DFT results

RbHgIrF$_{6}$ (P312, No. 149) | r²SCAN | electric field gradient V$_{zz}$ at Rb -2.38 ×10²¹ V/m² | (V$_{xx}$ − V$_{yy}$)/V$_{zz}$ at the Rb site 0.00 | Rb quadrupolar coupling constant C$_{Q}$ (absolute value) 7.68 MHz | highest NQR transition frequency for Rb 3.84 MHz | electric field gradient V$_{zz}$ at F 13.1 ×10²¹ V/m² | (V$_{xx}$ − V$_{yy}$)/V$_{zz}$ at the F site 0.75
NiAuZn (P2$_{1}$/m, No. 11) | r²SCAN | B$_{0}$ 150 GPa
La$_{4}$SbNSe$_{2}$ (Cmcm, No. 63) | r2SCAN+rVV10 | electronic DOS at the Fermi energy 0.56 per eV per atom
LaPdAl$_{4}$ (Pmma, No. 51) | r²SCAN | unscreened plasma frequency 2.97 eV | Fermi velocity v$_{F}$ (rms) 3.82 ×10⁵ m/s | product of electrical resistivity ρ and carrier mean free path λ 23.1 ×10⁻¹⁶ Ω m² | smallest intraband plasma frequency 2.59 eV | ω$_{p}$,max 3.19 eV | product of resistivity and electron mean free path along the most favourable axis 18.5 ×10⁻¹⁶ Ω m²
FeNiPd4 (Cmmm) | r²SCAN | Re(ε) at 633 nm -15 | imaginary relative permittivity (2nk) at 633 nm 26
TiPTe (Immm, No. 71) | r²SCAN | interband imaginary permittivity ε″ at 3 eV 21 | interband imaginary permittivity ε″ at 5 eV 8.5
Ni$_{5}$O$_{8}$ (C2/m, No. 12) | r2SCAN+U | band gap pressure coefficient -4.3 meV/GPa | theoretical slope of E$_{g}$ versus the natural logarithm of volume 0.69 eV | theoretical V(∂E$_{g}$^dir/∂V) -0.96 eV | logarithmic derivative of the magnetic moment with respect to volume 0.05 | incompressibility K 159 GPa
CuZnTi(PO$_{4}$)$_{3}$ (R3c, No. 161) | r²SCAN | electric field gradient V$_{zz}$ at P 1.70 ×10²¹ V/m² | (V$_{xx}$ − V$_{yy}$)/V$_{zz}$ at the P site 0.84
CePuCl$_{6}$ (P$\bar{6}$, No. 174) | HSE06 | theoretical bandgap energy 3.29 eV
Hf$_{6}$FePt$_{2}$ (Amm2, No. 38) | r²SCAN | interband imaginary permittivity ε″ at 3 eV 15 | interband imaginary permittivity ε″ at 5 eV 10
LaBi3Se6 (P21/m) | r2SCAN+rVV10 shifted to the HSE06 gap | theoretical onset–gap separation (E$_{onset}$ − E$_{gap}$) 0.22 eV | optical absorption edge at 10 μm⁻¹ (direct transitions only) 2.32 eV | absorption coefficient at 589 nm from direct transitions 4.4 per μm | ideal PCE at 0.5 μm absorber thickness (direct transitions only) 23.8 %
Ni$_{4}$Cu$_{3}$Sn (Pmma, No. 51) | r²SCAN | interband imaginary permittivity ε″ at 0.5 eV 65 | interband imaginary permittivity ε″ at 0.75 eV 54 | interband imaginary permittivity ε″ at 1 eV 40 | interband imaginary permittivity ε″ at 1.25 eV 32 | interband imaginary permittivity ε″ at 1.5 eV 26 | interband imaginary permittivity ε″ at 2 eV 16
LiH$_{2}$I (Cmcm, No. 63) | r2SCAN+SOC | valence-band spin splitting 0.00 meV | spin-splitting parameter α of the valence band 0.00 eV Å | conduction-band spin splitting Δ$_{c}$ 0.00 meV | spin-splitting strength α in the conduction band 0.00 eV Å
Pr$_{5}$C$_{2}$Br$_{9}$ (P2$_{1}$/c, No. 14) | r2SCAN+rVV10 | Pr 5d electron count per atom (filled states) 1.8 | C 2p electron count per atom (filled states) 3.1 | occupied C 2p band center relative to the valence band maximum -2.94 eV | Br 4p electron count per atom (filled states) 5.4 | occupied Br 4p band center relative to the valence band maximum -3.99 eV
BaPdO$_{3}$ (P6$_{3}$cm, No. 185) | r²SCAN | hole eff. mass (ab plane) 11 mₑ | m$_{h}$* along c 1.8 mₑ
Na$_{2}$ReBr$_{6}$ (R$\bar{3}$, No. 148) | r2SCAN+rVV10 | mean Na Bader volume 9.6 Å³ | mean Re Bader volume 15.0 Å³ | mean Br Bader volume 36.7 Å³
BaAg$_{2}$TiO$_{4}$ (I222, No. 23) | r²SCAN | mean Bader charge on silver atoms 0.57 e | mean Bader charge on barium atoms 1.58 e | mean Bader charge on titanium atoms 2.18 e | mean Bader charge on oxygen atoms -1.23 e
Bi$_{2}$OS$_{2}$ (Ibam, No. 72) | r2SCAN+rVV10 | theoretical min. direct gap 1.77 eV | theoretical E$_{g}$ (with SOC) 1.07 eV [measured: Bi2OS2 (tetragonal layered, CeOBiS2 type, P4/nmm): band gap = 0.99 eV (powder, diffuse reflectance)]
YCrNpO$_{6}$ (P$\bar{3}$1c, No. 163) | r²SCAN | hole eff. mass (ab plane) 3.0 mₑ | m$_{h}$* along c 2.8 mₑ
Sc$_{12}$Mg$_{3}$Hf (P4/mmm, No. 123) | r²SCAN | mean Bader charge on scandium atoms 0.39 e | mean Bader charge on magnesium atoms -0.57 e | mean Bader charge on hafnium atoms -2.93 e
CaBi$_{2}$O(BO$_{3}$)$_{2}$ (Pnma, No. 62) | r2SCAN+rVV10 | band gap pressure coefficient -15.2 meV/GPa | theoretical slope of E$_{g}$ versus the natural logarithm of volume 0.92 eV | theoretical V(∂E$_{g}$^dir/∂V) 0.92 eV | incompressibility K 60.0 GPa
Lu5Re2O12 (C2/m) | r²SCAN | absolute local spin moment on Re including SOC 0.22 Bohr magnetons
Hf2SiAs3 (P-4m2) | r²SCAN | DOS at E$_{F}$ with SOC 0.26 per eV per atom
Sc$_{4}$ZrPd$_{5}$ (P4/mmm, No. 123) | r²SCAN | incompressibility K 125 GPa